{"formula": "tetragonal Fe6TlSn", "sg": "P4/mmm", "xc": "DFT (r2SCAN)", "remark": "doubtful: it includes the strain energy of another functional's geometry", "ΔHf [eV atom⁻¹]": 0.30}
{"formula": "orthorhombic Cu2Cd2SSe3", "sg": "Cmmm", "xc": "DFT (r2SCAN)", "ΔHf [eV atom⁻¹]": -0.25}
{"formula": "defect pyrochlore sodium tantalate", "xc": "DFT (LDA)", "ΔHf [eV atom⁻¹]": -2.85, "experiment": "NaTaO3 (orthorhombic perovskite, Pnma): formation enthalpy = -1378 kJ/mol, or -2.856 eV/atom (powder, 298 K, oxide melt solution calorimetry with thermochemical cycle)"}
{"formula": "orthorhombic Ir3CuZn4", "sg": "Cmcm", "xc": "SCAN+rVV10", "remark": "doubtful: it includes the strain energy of another functional's geometry", "ΔHf [eV atom⁻¹]": -0.15}